First-principles data

HSE06 run on Sc₂OSeF₂ [R-3m], keeping the Lu₂OSeF₂ lattice finished: theoretical min. direct gap = 2.676 eV
DD-RSH-CAM run on ordered Mg₀.₅Hg₀.₅O [R-3m] finished: theoretical min. direct gap = 4.697 eV
PBEsol+D3(BJ) run on CaMgGe [F-43m] finished: theoretical min. direct gap = 1.197 eV
HSE06 run on AgAlTe₂ [P-4m2] finished: theoretical min. direct gap = 1.447 eV, hole effective mass (harmonic mean over directions) = 0.309 m0, shear modulus (VRH average) = 17.52 GPa, VRH-averaged elastic modulus E = 46.63 GPa, elastic modulus C11 = 76.87 GPa, elastic modulus C12 = 23.29 GPa; vs expt.: AgAlTe2 (I-42d): band gap 2.27 eV
DSH run on BeCdZn₂S₄ [R3m], (0001) biaxial strain, ε = -3% finished: theoretical min. direct gap = 3.105 eV
HSE06 run on CdSbP [I2₁2₁2₁], keeping the CdAsP lattice finished: theoretical min. direct gap = 1.401 eV
HSE06 run on In₂Al₂N₃P [C2] finished: theoretical min. direct gap = 1.350 eV
DD-RSH-CAM+SOC run on LuYTa₂O₈ [P2], keeping the LaYTa₂O₈ lattice finished: theoretical min. direct gap = 7.331 eV
PBEsol run on Pb₄Cd₂S₃Se₃ [C2/m] finished: theoretical min. direct gap = 0.485 eV
evGW0@PBEsol run on Na2HgSe2 [I4/mmm], +0.8% biaxial strain in the (001) plane finished: theoretical min. direct gap = 3.140 eV
HSE06 run on LiSr₂PO [P4/mmm] finished: theoretical min. direct gap = 0.654 eV
r2SCAN+rVV10 run on BiO₂ [C2/c], ε = -2.4% along [100], all other strain components zero finished: theoretical min. direct gap = 1.807 eV; vs expt.: unstrained BiO2 (C2/c): optical gap 2.0 eV (at an unstated temperature)
mBJ run on MgTlBi [F-43m] finished: theoretical min. direct gap = 0.735 eV
HSE06 run on ZnGaAsS [R3m] finished: theoretical min. direct gap = 1.947 eV
PBEsol run on Na₃Ag₂AuF₆ [C2/m], (001) biaxial strain, ε = -1.6% finished: theoretical min. direct gap = 1.948 eV
HSE06 run on wurtzite GaN [P63mc], -2.4% uniaxial strain along [1-100] finished: theoretical min. direct gap = 3.143 eV; vs expt.: unstrained GaN (hexagonal, P63mc): band gap 3.4 eV
LC-ωPBE run on Ba2SSe [R3m] finished: theoretical min. direct gap = 8.094 eV
HSE06 run on Pb3O4 [Pbam], +0.75% biaxial strain in the (100) plane finished: theoretical min. direct gap = 2.562 eV
HISS+SOC run on MgGa2Te4 [R-3m] finished: theoretical min. direct gap = 0.643 eV
N12-SX run on Ba3SiO [Imma] finished: theoretical min. direct gap = 0.284 eV
SOGGA11 run on SrCaPb₂O₆ [Pmc2₁], keeping the SrCaTi₂O₆ lattice finished: theoretical min. direct gap = 2.190 eV
HSE06 run on Pb₃HgSeTe₃ [Amm2] finished: theoretical min. direct gap = 1.029 eV
WC run on Li₃N [Pm-3m], ε_[001] = +2%, uniaxial finished: theoretical min. direct gap = 1.483 eV
vdW-DF-cx run on NaTe [C2/m] finished: theoretical min. direct gap = 0.372 eV